Crystal & Space group & System & Method & Remark & Calculated band gap [eV] & measured \\
\hline
purple plague (gold dialuminide) & Fm-3m & - & DFT-LDA & - & 0.0 & band gap 0 eV (a metal, no gap) \\
Hf4Os2Al3In3 & P-3m1 & 2/2 superlattice & HSE06 hybrid DFT & - & 0.0 & - \\
indium monobromide & Fm-3m & - & HSE06 hybrid DFT & - & 1.9 & InBr (Cmcm): band gap 2.13 eV (an indirect exciton gap, at 2 K, by wavelength-modulated absorption, on a single crystal) \\
Ge2InGaBi2Se2 & P3m1 & 2/2 superlattice & B3LYP & doubtful: the result may owe much to the strain of another method's geometry & 1.0 & - \\
ordered GeS0.5Te0.5 & Pm & - & LAK & - & 0.2 & - \\
ZrTiSe2S2 & Pm & 1 + 1 superlattice & HSE06+D3(BJ) & - & 0.6 & - \\
MoRh2Al3 & P4/mmm & - & DFT-LDA & - & 0.0 & - \\
nickel monocarbide & Cmcm & - & HSE06 hybrid DFT & - & 0.0 & - \\
TaSi & Pnma & - & HSE06 hybrid DFT & - & 0.0 & - \\
YLuBiO2 & Cmmm & 1/1 superlattice & HSE06 hybrid DFT & - & 0.0 & - \\
Mg2CrMoN4 & P-6m2 & 1/1 superlattice & DFT (PBEsol) & - & 0.0 & - \\
Sc4Au2TlCd & P4/mmm & 2/2 superlattice & HSE06 hybrid DFT & - & 0.0 & - \\